DFT results

Within r2SCAN+U, TiGdO3 (space group Cmcm) is found to have a volume per atom of 11.6 Å³ per atom. Within r2SCAN+rVV10, titanium diselenide (TiSe2) (space group Fd-3m) is found to have a volume per atom of 22.1 Å³ per atom. In the lab, TiSe2 (P-3m1) shows a volume of 21.80 Å³/atom (diffraction). Al3IrMo (space group P-3m1) was studied in DFT (r2SCAN), where its volume per atom equals 16.9 Å³ per atom. Within DFT (r2SCAN), TiGa2BaO6 (space group R3m) (no spin) is found to have a volume per atom of 11.8 Å³ per atom.